Sc7Cl12 in R3
functional: r2SCAN meta-GGA
formation energy per atom: -2.1 eV per atom

Cs2AgFeF6 in R-3m
functional: r²SCAN+U
formation energy per atom: -2.6 eV per atom

SrZnAs2 in Imm2
functional: r2SCAN meta-GGA
formation energy per atom: -0.8 eV per atom

C5H3N2Cl5 in P1
functional: r2SCAN meta-GGA
formation energy per atom: -0.1 eV per atom

Rb2AgCl4 in I4/mmm
functional: HSE06 hybrid DFT
formation energy per atom: -1.4 eV per atom

ZnIn2Te4 in I-4
functional: r²SCAN+rVV10
formation energy per atom: -0.5 eV per atom

Ra2BaUO6 in P1
functional: DFT (PBEsol)
formation energy per atom: -3.0 eV per atom

Ni2TaAl in Fm-3m
functional: DFT (PBE)
formation energy per atom: -0.5 eV per atom

Ta13Re3PdSe2 in I4mm, spin-paired calculation
functional: r²SCAN+rVV10
formation energy per atom: -0.3 eV per atom

ScCoSn in P4_2/mmc
functional: r2SCAN meta-GGA
formation energy per atom: -0.2 eV per atom

Ni2MnSi in Pmmn
functional: r2SCAN meta-GGA
formation energy per atom: -0.4 eV per atom

KAs in P2_12_12_1
functional: DFT (PBE)
formation energy per atom: -0.5 eV per atom
experiment: formation enthalpy -102.9 kJ/mol (298 K)

K2GeF6 in Fm-3m
functional: r2SCAN meta-GGA
formation energy per atom: -3.0 eV per atom
experiment: K2GeF6 (P-3m1): formation enthalpy -2603 kJ/mol (at 298 K, by solution calorimetry)

Li5Zn2Al in R-3m
functional: DFT (PBE)
formation energy per atom: -0.2 eV per atom

LiCuMn3Se4 in Pccm
functional: r2SCAN meta-GGA
formation energy per atom: -0.9 eV per atom

BaCa2Bi2 in P-3m1
functional: DFT (PBE)
formation energy per atom: -0.9 eV per atom